| compound | space group | system | theory | remark | result | measured |
|---|---|---|---|---|---|---|
| CaPd₂Ge₂ | I4/mmm, tetragonal | - | PET-MAD-S 1.6 (machine-learned potential) | - | cell volume per atom 19 Å3/atom | - |
| SnSi₂CGe₂ | Imm2, orthorhombic | -2.4% equibiaxial strain in (010) | DFT-PBE | - | cell volume per atom 19 Å3/atom | - |
| magnesium silicon nitride (MgSiN₂) | R3m, rhombohedral | - | PBE+D3(BJ) | - | G_H 74.01 GPa; modulus of elasticity (Hill average) 190.9 GPa; C11 293.9 GPa; C12 101.2 GPa; C13 55.90 GPa | MgSiN2 (Pna21): shear modulus = 113 GPa (powder), Young's modulus = 281 GPa (ceramic) |
| VMoGe₄ | Pmc2₁, orthorhombic | - | DFT-r2SCAN | - | mean density of states in a window of roughly ±0.4 eV centred on E_F 0.434 states/eV per atom | - |
| cubic perovskite lead metastannate | - | - | HSE06@PBE | doubtful: the step to a band edge, which was taken from another method's bands, may not hold here | theoretical electronic band gap 3.0 eV | PbSnO3 (Fd-3m): band gap = 2.8 eV (powder, UV-vis diffuse reflectance) |
| In₃ScO₆ | R3, rhombohedral | - | MACE-MPA-0+D3(BJ) (machine-learned potential) | without LO-TO splitting | highest optical phonon frequency at Γ 600 cm^-1 | - |
| Ga₃AlO₆ | Cm, monoclinic | [100]–[010] shear strain: +1.5% | GFN1-xTB (tight binding) | - | strain energy 0.602 meV/atom; shear stress 1.164 GPa | - |
| MnCoSb₄ | P2/m, monoclinic | uniaxial strain ε = -1% along [100] | DFT-PBEsol | - | theoretical electronic band gap 0.0 eV | - |
| Sn₂SSe | Pmc2₁, orthorhombic | - | rev-vdW-DF2 | - | ΔE relative to the Pmn21 configuration 1.516 meV/atom | - |
| tantalum diarsenide (TaAs₂) | I4/mmm, tetragonal | using the WAs₂ cell parameters | PBE+D3(BJ) | doubtful | mean carrier speed at the Fermi energy 5.180 10⁵ m/s | - |
| Ti₅C₂N₃ | R3̄m, rhombohedral | -2% equibiaxial strain in (0001) | DFT-PBEsol | - | mean density of states in a window of roughly ±0.2 eV centred on E_F 0.315 states/eV per atom; strain energy 15.20 meV/atom; average in-plane stress (σ_xx + σ_yy)/2 (tensile > 0) -13.04 GPa | - |
| KLiH₂O₂ | Pm, monoclinic | - | DFT-PBEsol | - | mean K-site bond distance (CN = 14) 2.865 Å | - |
| ZrCrN₂ | P4/mmm, tetragonal | +1.5% equibiaxial strain in (001) | PET-OMat-S (machine-learned potential) | - | cell volume per atom 11 Å3/atom | - |
| V₂Se₅ | I4/mmm, tetragonal | under an applied pressure of 4 GPa | DFT-PBEsol | - | volume change -8.867 % | - |
| cubic BaZrO3 | Pm-3m | started as Amm2 | DFT-PBEsol | without LO-TO splitting | highest optical phonon frequency at Γ 502 cm^-1 | highest zone-centre phonon = 520 cm⁻¹ (cubic perovskite, ceramic, IR spectroscopy) |
| B2 lithium auride | - | - | AM05 | - | cell volume per atom 14 Å3/atom | - |